formula, space group, case, method, remark, result, measured
orthorhombic Co3NaC, Amm2, -, DFT-PBE, -, largest local spin magnetic moment μ_spin 0.710 Bohr magnetons, -
4H-SiC, -, +2% [11-20] uniaxial strain, GFN1-xTB (tight binding), without LO-TO splitting, ω_max(Γ) 754 cm-1, "unstrained SiC (3C (zinc blende), F-43m): highest zone-centre phonon 797.5 cm⁻¹ (292 K, FTIR reflectance)"
trigonal GaTlPAs, P3m1, "uniaxial [0001] strain of +2%, laterally clamped", MACE-MPA-0 (machine-learned potential), -, elastic strain energy 3.349 meV atom⁻¹; longitudinal stress in uniaxial tension (+) or compression (−) 2.038 GPa, -
tetragonal GaBN2, P-4m2, -, PET-OMAD-S (machine-learned potential), -, incompressibility 257 GPa, -
zinc-blende CdS, -, +1% [111] uniaxial strain, AM05, -, cell volume per atom 25 Å^3/atom, unstrained CdS (F-43m): volume 24.81 Å³/atom (diffraction)
rhombohedral Ga2InScO6, R3, +2.4% equibiaxial strain in (0001), SevenNet-l3i5 (machine-learned potential), -, cell volume per atom 12 Å^3/atom, -
rhombohedral GaInO3, R32, -, WC, doubtful: it includes the strain energy of another functional's geometry, ΔE_f -1.7 eV per atom, -
rutile SnO2, -, +1% equibiaxial strain in (001), DFT-PBE, -, cell volume per atom 13 Å^3/atom, unstrained SnO2 (P42/mnm): volume 11.92 Å³/atom (diffraction)
hexagonal VCrS4, P-6m2, -, r2SCAN+rVV10, -, computed electronic band gap 0.0 eV, -
monoclinic PdZrS4, P2/m, +1.2% equibiaxial strain in (100), rVV10, -, frequency of the lowest Γ-point optical mode (negative values denote imaginary frequencies) -76.38 cm-1, -
tetragonal NiZr4P, P4/mcc, -, DFT-PBE, -, ΔE_f -0.7 eV per atom, -
tetragonal ordered AlAs0.25Sb0.75, I-42m, +1.2% equibiaxial strain in (001), PET-OMAD-S (machine-learned potential), -, cell volume per atom 28 Å^3/atom, -
Pd2NiSn2, I41/amd, -, DFT-PBE, -, magnetization M 0.0 Bohr magnetons per atom, -
KBiO2, R-3m, -, DFT (LDA), without LO-TO splitting, ω_max(Γ) 410 cm-1, -
orthorhombic Cu3Ru, Cmmm, -, DFT-PBE, doubtful, density of states within about 0.2 eV of the Fermi energy 0.392 states/eV per atom, -
tetragonal SnZnO2, P4mm, -, PBEsol+D3, doubtful: it includes the strain energy of another functional's geometry, ΔE_f -1.2 eV per atom, -
tetragonal AlScGa2O6, P4/mmm, -, DFT-PBEsol, -, ΔE_f -1.6 eV per atom, -
Cu2ZnGeTe4, I-42m, at 4 GPa, DFT-PBEsol, -, computed electronic band gap 0.0 eV, -
orthorhombic W5Nb, Cmmm, -, DFT-PBE, doubtful: it includes the strain energy of another functional's geometry, ΔE_f 0.0 eV per atom, -
orthorhombic ordered Zr0.5Hf0.5O2, Cmmm, -, DFT-PBE, -, computed electronic band gap 3.7 eV, -
cubic Sn3N4, I-43d, -, PET-OMat-S (machine-learned potential), -, frequency of the lowest Γ-point optical mode (negative values denote imaginary frequencies) 80.06 cm-1, -
orthorhombic ordered TiGe0.5Si1.5, C222, +1.2% [001] uniaxial strain, DFT-PBE, -, density of states within about 0.4 eV of the Fermi energy 0.371 states/eV per atom; elastic strain energy 1.522 meV atom⁻¹; longitudinal stress in uniaxial tension (+) or compression (−) 3.214 GPa, -
trigonal PtSiCSn, P3m1, -, rVV10, -, ΔE_f 0.2 eV per atom, -
SnSi2CGe2, Imm2, -, DFT-PBE, -, density of states within about 0.2 eV of the Fermi energy 0.232 states/eV per atom, -
WTe2, -, "two-dimensional (2D) nanosheet, both in-plane lattice constants changed by +2%", DFT-PBE, -, frequency of the lowest Γ-point optical mode (negative values denote imaginary frequencies) 118.6 cm-1, -
Cd2HgZnS4, P3m1, P3m1 order with 20% unlike pairs, Stillinger-Weber (force field), -, cell volume per atom 24 Å^3/atom, -
rhombohedral MoTa, R-3m, -, DFT-r2SCAN, -, ΔE_f -0.1 eV per atom, -
tetragonal Sr2SbNbO6, I4/m, -, MACE-MPA-0 (machine-learned potential), -, frequency of the lowest Γ-point optical mode (negative values denote imaginary frequencies) -121.3 cm-1, -
t-Bi2Pt, -, -, PBE+D3(BJ), -, density of states within about 0.4 eV of the Fermi energy 0.425 states/eV per atom, -
tetragonal Ga3PAs2, I-4m2, -, DFT-PBE, -, elastic constant C33 107.1 GPa; elastic constant C44 54.95 GPa; Poisson's ratio (Hill) 0.227; empirically predicted hardness H_V 6.635 GPa; aggregate compressional wave velocity V_P 5.117 km s⁻¹; S-wave velocity of the polycrystalline material 3.042 km s⁻¹, -
monoclinic W3Ge2Si4, Cm, at p = 8 GPa, PET-OMAD-S (machine-learned potential), -, cell volume per atom 13 Å^3/atom, -
monoclinic Ge2Sb2Se5, Cm, -, WC, -, cell volume per atom 26 Å^3/atom, -